Calculated properties

Experimentally, GaS (2H hexagonal, P63/mmc) has a band gap of 2.7 eV (few layers, 5 layers, spectroscopic imaging ellipsometry). Calculations on a two-dimensional crystal of β-gallium monosulfide (P6₃/mmc) (4L) with r²SCAN+D3(BJ) yield a calculated electronic band gap of 2.12 eV. Calculations on the Ta₂V₃Si (101̄0) surface (P6₃/mmc) (12.7 Å slab) with DFT-PBEsol yield a mean distance to the closest neighbouring atom of 2.512 Å, a slab thickness between the outermost nuclei of 11.44 Å and a separation of the closest pair of atoms of 2.036 Å. Calculations on the CuTiSn (101̄0) surface (P6₃mc) (15.3 Å slab) with DFT-PBE yield a N(E) within ~0.2 eV of EF of 0.709 states/eV per atom. With DFT-PBEsol, we obtain for the (100) surface of epsilon-HfH2 (I4/mmm) (3.5 Å film) a slab thickness between the outermost nuclei of 2.053 Å and a separation of the closest pair of atoms of 1.952 Å. Calculations on InAlO₃ (R32) with SevenNet-0 (machine-learned potential) yield a formation energy of -2.23 eV atom⁻¹. Calculations on the (101) surface of Pb4SiGe (P4/mmm) (4.1 Å film) with SevenNet-0 (machine-learned potential) yield a surface energy per unit area of 0.27 J m⁻². With DFT-PBEsol, we obtain for Y₃In₂Al₂GaN₈ (Cm) an atomic volume of 11.9 Å3/atom. With DFT-PBE, we obtain for the Ga₂NP (112̄0) surface (R3m) (3.6 Å slab) an EA of 3.42 eV. When bulk SrSi2 (P4332) is measured, the band gap is 0.04 eV (polycrystal, electrical transport). With HSE06+D3(BJ)-ATM, we obtain for the cubic strontium disilicide (001) surface (6.5 Å slab) a calculated electronic band gap of 0.00 eV. Calculations on a neutral Se vacancy (next to 1 Cd and 3 Hg) in CdHgSe2 (P3m1) (36-atom cell) with r²SCAN0 yield a calculated width of the largest electronic gap close to EF of 2.243 eV and a calculated highest occupied to lowest unoccupied eigenvalue gap of 2.243 eV. Calculations on a two-dimensional crystal of magnesium dichloride (Pmma) (1 ML) with r²SCAN+D3(BJ) yield an electron effective mass m* of 0.40 m_0. With PBE+D3, we obtain for the Al₅GaN₆ (101̄0) surface (P31m) (14.1 Å slab) (remark: doubtful: it includes the strain energy of another functional's geometry) a surface energy per unit area of 2.60 J m⁻². Calculations on the SiGeO₄ (100) surface (Cmmm) (12.3 Å slab) with PW91 yield an EA of 5.55 eV. With DFT (LDA), we obtain for the Fe_{Ni} defect (9-fold site) in Ni₂Al₅ (P6₃/mmc) (1/8 substitution) (remark: doubtful: it includes the strain energy of another functional's geometry) a ΔE_sub of 0.15 eV. With DFT-PBE, we obtain for the Ta₂NbRu₃ (110) surface (P4/mmm) (4.3 Å slab) a workfunction of 4.34 eV. Calculations on the neutral Vac_{Al} defect (site 1 of 3) in Al₅B₂P₇ (Cm) (supercell of 28 atoms) with DFT-r2SCAN yield an average outward displacement of the defect's nearest neighbors of -0.271 Å and a maximum change in position of a host atom of 0.521 Å.